Computed values

Calculations on neutral Sc on the La site (site 2 of 2) in La$_{3}$ScO$_{6}$ (space group #38) (cell size N$_{atoms}$ = 30) with HISS yield a computed width of the largest electronic gap close to E$_{F}$ of 5.527 eV and a computed electronic gap between occupied and empty levels of 5.527 eV.
Calculations on H substituting for O (site 3 of 3) in Ta2O5 (space group Cmmm) (20% H) with LDA yield a computed width of the largest electronic gap close to E$_{F}$ of 2.117 eV and a computed electronic gap between occupied and empty levels of 0.000 eV. In experiments on undoped Ta2O5 (phase not stated), the band gap is 4.0 eV.
With HSE06, we obtain for Ba substituting for Rb (site 3 of 3) in Rb3KZn2Ge2 (space group Pm) (1 in 12) a computed width of the largest electronic gap close to E$_{F}$ of 0.653 eV and a computed electronic gap between occupied and empty levels of 0.000 eV.
With r²SCAN, we obtain for Nb substituting for Ge in Mg2GeO4 (space group Imma) (1 in 4) a computed width of the largest electronic gap close to E$_{F}$ of 2.684 eV and a computed electronic gap between occupied and empty levels of 0.426 eV. Experiment gives Mg2GeO4 (spinel, Fd-3m) an optical gap of 5.1 eV (film, spectroscopic ellipsometry).
Calculations on a neutral Br-on-Au antisite in Fr4AuBr3 (space group Cmmm) (32-atom cell) with SCAN+rVV10 yield a computed width of the largest electronic gap close to E$_{F}$ of 3.757 eV and a computed electronic gap between occupied and empty levels of 3.757 eV.
Calculations on Sn substituting for As in K2CaMgAs2 (space group P-4m2) (1 in 8) with GGA-PBEsol yield a computed width of the largest electronic gap close to E$_{F}$ of 0.416 eV and a computed electronic gap between occupied and empty levels of 0.137 eV.
With DD-PBE0, we obtain for Ba$_{2}$LaTaO$_{6}$ (space group #148) a computed width of the largest electronic gap close to E$_{F}$ of 5.654 eV and a computed electronic gap between occupied and empty levels of 5.654 eV.
Calculations on Ge substituting for Ga (site 5 of 6) in InGa6P2As5 (space group Imm2) (1 in 12) with TASK yield a computed width of the largest electronic gap close to E$_{F}$ of 1.059 eV and a computed electronic gap between occupied and empty levels of 0.000 eV.
Calculations on a neutral Br-site vacancy in RbKBrI (space group #123) (cell size N$_{atoms}$ = 32) with AM05 (remark: doubtful: the moment doesn't fit the electron count, so bands are partly filled on this k-mesh) yield a computed width of the largest electronic gap close to E$_{F}$ of 3.791 eV and a computed electronic gap between occupied and empty levels of 0.000 eV.
Calculations on Pb$_{3}$SnS$_{2}$Se$_{2}$ (space group #65) with PBE0 yield a computed width of the largest electronic gap close to E$_{F}$ of 0.754 eV and a computed electronic gap between occupied and empty levels of 0.754 eV.
With r2SCAN+rVV10, we obtain for Ge$_{7}$S$_{2}$Te$_{5}$ (space group #8) a computed width of the largest electronic gap close to E$_{F}$ of 0.646 eV and a computed electronic gap between occupied and empty levels of 0.646 eV.
Calculations on neutral In on the Sc site (site 4 of 4) in YSc$_{4}$InN$_{6}$ (space group #156) (cell size N$_{atoms}$ = 36) with r2SCAN+D3(BJ)-ATM yield a computed width of the largest electronic gap close to E$_{F}$ of 1.062 eV and a computed electronic gap between occupied and empty levels of 1.062 eV.
Calculations on Fe substituting for Cd in zinc-blende CdTe (space group F-43m) (1 in 16) with WC yield a computed width of the largest electronic gap close to E$_{F}$ of 0.500 eV and a computed electronic gap between occupied and empty levels of 0.000 eV. As measured, undoped CdTe (F-43m) has a band gap of 1.56 eV (bulk).
Calculations on Co at the Ag position in AgZn$_{2}$GaO$_{4}$ (space group #121) (substitution level 1/4) with DSH (remark: doubtful: the moment doesn't fit the electron count, so bands are partly filled on this k-mesh) yield a computed width of the largest electronic gap close to E$_{F}$ of 1.605 eV, a computed electronic gap between occupied and empty levels of 0.000 eV, a net spin magnetic moment per cell of 2.75 μB and a largest local magnetic moment (spin contribution) of 2.797 μB.
With r²SCAN, we obtain for ZnTiF6 (space group R-3) a computed width of the largest electronic gap close to E$_{F}$ of 4.631 eV and a computed electronic gap between occupied and empty levels of 4.631 eV.
With HISS, we obtain for Ba at the Sr position in Sr$_{3}$ScCrO$_{6}$ (space group #167) (dopant: Ba, 16.7%) (remark: not the ground state) a computed width of the largest electronic gap close to E$_{F}$ of 5.171 eV, a computed electronic gap between occupied and empty levels of 5.171 eV, a net spin magnetic moment per cell of 6 μB and a largest local magnetic moment (spin contribution) of 2.577 μB.
Calculations on CsBe$_{2}$I$_{5}$ (space group #5) with DD-r2SCANH yield a computed width of the largest electronic gap close to E$_{F}$ of 5.997 eV and a computed electronic gap between occupied and empty levels of 5.997 eV.
Calculations on As substituting for N (next to 4 Ga) in Ga4AlN5 (space group Imm2) (1 in 25) with HSE06 yield a computed width of the largest electronic gap close to E$_{F}$ of 2.708 eV and a computed electronic gap between occupied and empty levels of 2.708 eV. Experimentally, Al0.2Ga0.8N (alloy, wurtzite, P63mc) has a band gap of 3.88 eV (film, 295 K, optical transmission).
Calculations on orthorhombic ZnSiN$_{2}$ (space group #33) with HISS yield a computed width of the largest electronic gap close to E$_{F}$ of 5.751 eV and a computed electronic gap between occupied and empty levels of 5.751 eV.
Calculations on zincblende InP (space group #216) with B1WC yield a computed width of the largest electronic gap close to E$_{F}$ of 1.325 eV and a computed electronic gap between occupied and empty levels of 1.325 eV. In experiments on InP (F-43m), the band gap is 1.35 eV (cubic (-43m)).
With HSE06, we obtain for Ir at the Be position in zincblende BeSe (space group #216) (substitution level 1/27) (remark: doubtful) a computed width of the largest electronic gap close to E$_{F}$ of 1.331 eV. In experiments on undoped BeSe (F-43m), the band gap is 4.0 eV.
Calculations on a neutral Ta-site vacancy (site 1 of 2) in LaAlTa$_{2}$O$_{8}$ (space group #8) (cell size N$_{atoms}$ = 24) with HISS yield a computed width of the largest electronic gap close to E$_{F}$ of 2.641 eV, a computed electronic gap between occupied and empty levels of 2.607 eV, a net spin magnetic moment per cell of 1 μB and a largest local magnetic moment (spin contribution) of 0.778 μB.
Calculations on a neutral H vacancy in YHBr2 (space group R3m) (28-atom cell) with r2SCAN+D3(BJ) yield a computed width of the largest electronic gap close to E$_{F}$ of 2.375 eV and a computed electronic gap between occupied and empty levels of 1.050 eV.
Calculations on Sb substituting for As in Fr3Cu3As2 (space group R-3m) (1 in 8) with r2SCAN+D3(BJ)-ATM yield a computed width of the largest electronic gap close to E$_{F}$ of 1.197 eV and a computed electronic gap between occupied and empty levels of 1.197 eV.
With HSE06, we obtain for Mg at the Ag position in NaY$_{2}$AgSe$_{4}$ (space group #10) (substitution level 1/4) a computed width of the largest electronic gap close to E$_{F}$ of 2.293 eV and a computed electronic gap between occupied and empty levels of 0.000 eV.
With HSE06, we obtain for a sheet of PtSe2Br2 a computed width of the largest electronic gap close to E$_{F}$ of 1.291 eV and a computed electronic gap between occupied and empty levels of 1.291 eV.
Calculations on Sb at the Ag position (site 1 of 2) in Ag$_{3}$AsS$_{4}$ (space group #31) (substitution level 1/12) with B1WC yield a computed width of the largest electronic gap close to E$_{F}$ of 1.849 eV and a computed electronic gap between occupied and empty levels of 1.849 eV.
With r²SCAN, we obtain for Rb at the K position (site 2 of 2) in K$_{2}$CaHfSe$_{4}$ (space group #10) (substitution level 1/8) a computed width of the largest electronic gap close to E$_{F}$ of 1.274 eV and a computed electronic gap between occupied and empty levels of 1.274 eV.
Calculations on a neutral Mg-site vacancy (site 3 of 3) in Mg$_{3}$InAlO$_{6}$ (space group #160) (cell size N$_{atoms}$ = 33) with WC yield a computed width of the largest electronic gap close to E$_{F}$ of 2.272 eV and a computed electronic gap between occupied and empty levels of 0.000 eV.
With HSE06, we obtain for Al$_{5}$As$_{3}$Sb$_{2}$ (space group #8) a computed width of the largest electronic gap close to E$_{F}$ of 1.665 eV and a computed electronic gap between occupied and empty levels of 1.665 eV.
Calculations on a neutral Al-site vacancy in LiAlO$_{2}$ (space group #141) (cell size N$_{atoms}$ = 40) with HSE06 yield a computed width of the largest electronic gap close to E$_{F}$ of 6.442 eV, a computed electronic gap between occupied and empty levels of 0.000 eV, a net spin magnetic moment per cell of 3 μB and a largest local magnetic moment (spin contribution) of 0.671 μB.
Calculations on a neutral Te-site vacancy in Hg$_{4}$S$_{2}$SeTe (space group #121) (cell size N$_{atoms}$ = 32) with GW (G₀W₀@r2SCAN) (remark: doubtful) yield a computed width of the largest electronic gap close to E$_{F}$ of 0.437 eV and a computed electronic gap between occupied and empty levels of 0.437 eV.